{"formula": "CsCl-type CsI", "sg": "Pm-3m", "observed": "highest zone-centre phonon = 63.7 cm⁻¹ (give or take 1.7)", "xc": "GGA-PBEsol", "remark": "without LO-TO splitting", "highest optical phonon frequency at Γ [cm-1]": 58}
{"formula": "tetragonal HfAu2", "sg": "No. 139", "xc": "r²SCAN+rVV10", "magnetic moment per atom [Bohr magnetons per atom]": 0.06}
{"formula": "hexagonal Mn5Si3", "sg": "No. 193", "xc": "vdW-DF3-opt2", "magnetic moment per atom [Bohr magnetons per atom]": 0.16}
{"formula": "1T-FeI2", "xc": "HSE06+D3", "remark": "D3 may have made this false", "cell volume per atom [Å^3/atom]": 30.3}
{"formula": "γ-CuBr", "observed": "zone-centre LO phonon = 20.7 meV (zincblende, 4 K)", "xc": "BLYP", "frequency of the highest optical mode at Γ with LO–TO splitting [cm-1]": 129, "zone-center LO phonon frequency [cm-1]": 129}
{"formula": "skutterudite LaOs4Sb12", "observed": "Debye temperature = 270 K (single crystal, calorimetric, relaxation calorimetry)", "xc": "vdW-DF-cx", "longitudinal sound speed [km/s]": 4.38, "transverse sound velocity [km/s]": 2.42, "Debye characteristic temperature [K]": 276}
{"formula": "diamond-cubic Ge", "observed": "highest zone-centre phonon = 300.7 cm⁻¹ (diamond, single crystal, 298 K, Raman scattering)", "xc": "RPBE", "remark": "without LO-TO splitting", "highest optical phonon frequency at Γ [cm-1]": 267}
{"formula": "EuPO4", "sg": "P21/c", "xc": "DFT-LDA", "single-crystal elastic constant C33 [GPa]": 212, "single-crystal elastic constant C44 [GPa]": 57.0, "single-crystal elastic constant C66 [GPa]": 51.9}
{"formula": "hexagonal Sc2Al", "sg": "No. 194", "xc": "r²SCAN+D4", "Sc spin moment [μB]": 0.31}
{"formula": "Heusler Rh2CuSn", "observed": "volume = 14.51 Å³/atom (diffraction)", "xc": "DFT-LDA", "cell volume per atom [Å^3/atom]": 14.0}
{"formula": "tetragonal spinel Mn3O4", "observed": "highest zone-centre phonon = 660 cm⁻¹ (tetragonal spinel, single crystal, 300 K, Raman scattering)", "xc": "revTPSS", "remark": "without LO-TO splitting", "highest optical phonon frequency at Γ [cm-1]": 602}
{"formula": "zinc-blende InAs", "sg": "No. 216", "observed": "zone-centre TO phonon = 217 cm⁻¹ (bulk)", "xc": "PET-OMAD, harmonic, on a structure that the potential relaxed and DFT didn't", "frequency of the q = 0 transverse optical mode [cm-1]": 209}